DFT results

MACE-MPA-0 (machine-learned potential) predicts that MgLa3Y2 [P4/mmm, No. 123] has a V/N of 33.9 Å^3/atom.
HSE06 hybrid DFT gives MgAu3B [Amm2, No. 38] a V/N of 16.5 Å^3/atom.
DFT (PBEsol) gives Al6WO12 [R-3, No. 148] (at 2 GPa) a V/N of 9.0 Å^3/atom.
r2SCAN meta-GGA gives BiRhF6 [R-3, No. 148] a V/N of 14.7 Å^3/atom.
r2SCAN meta-GGA gives AlBN2 [P3m1] (at 5 GPa) a V/N of 8.1 Å^3/atom.
r2SCAN meta-GGA predicts that BaSr3Ni4Si4 [I4mm] (at 2 GPa) has a V/N of 22.9 Å^3/atom.
r²SCAN-L predicts that In2AlN3 [I-4m2, No. 119] has a V/N of 13.8 Å^3/atom.
PET-OMAD-S (machine-learned potential) predicts that K4IBrCl2F4 [Amm2, No. 38] has a V/N of 23.5 Å^3/atom.
MACE-MPA-0 (machine-learned potential) predicts that LaPd3Au2 [P6/mmm, No. 191] has a V/N of 20.0 Å^3/atom.
rev-vdW-DF2 predicts that TiNbSe4 [P-3m1] has a V/N of 22.0 Å^3/atom.
r²SCAN+rVV10 predicts that SrK2S2 [P-3m1, No. 164] has a V/N of 29.8 Å^3/atom.
r²SCAN0 gives InAl3P2SbAs [Amm2, No. 38] a V/N of 24.0 Å^3/atom.
DFT (PBEsol) predicts that Cs2HfBr5I [I4mm, No. 107] (+1% uniaxial strain along [110]) has a V/N of 36.6 Å^3/atom.
DFT (PBEsol) gives ZrNiSi2 [P4mm] a V/N of 14.6 Å^3/atom.
DFT (PBEsol) gives MgTl2SiTe4 [I-42m, No. 121] (+3% uniaxial strain along [100]) a V/N of 30.5 Å^3/atom.
r²SCAN+D3(BJ) predicts that WSeCl4 [P-1, No. 2] has a V/N of 26.6 Å^3/atom.
AM05 predicts that NiAs-type MgTe (-3% biaxial strain in the (11-20) plane) has a V/N of 25.0 Å^3/atom. Experimentally, unstrained MgTe (P63mc) has a volume of 33.00 Å³/atom (diffraction).
DFT-LDA gives ScSe [P6_3/mmc, No. 194] a V/N of 19.2 Å^3/atom. In the lab, ScSe (Fm-3m) shows a volume of 20.09 Å³/atom (diffraction).
r2SCAN meta-GGA predicts that CdZn2PBr3 [Pm, No. 6] has a V/N of 27.8 Å^3/atom.
HSE06 hybrid DFT gives IrRh7 [Fm-3m] a V/N of 13.5 Å^3/atom.
PET-OMAD-S+D3(BJ) (machine-learned potential) predicts that MgAl2O4 [Imma, No. 74] has a V/N of 9.2 Å^3/atom. In the lab, MgAl2O4 (Fd-3m) shows a volume of 9.42 Å³/atom (diffraction).
PET-OMAD-S (machine-learned potential) predicts that RuAl7 [P4/mmm, No. 123] has a V/N of 15.1 Å^3/atom.
optB88-vdW gives W2Mo2Si7Ge [I4mm] a V/N of 14.1 Å^3/atom.
PET-OMat-S (machine-learned potential) predicts that In2GaP3 [I-4m2, No. 119] has a V/N of 24.5 Å^3/atom.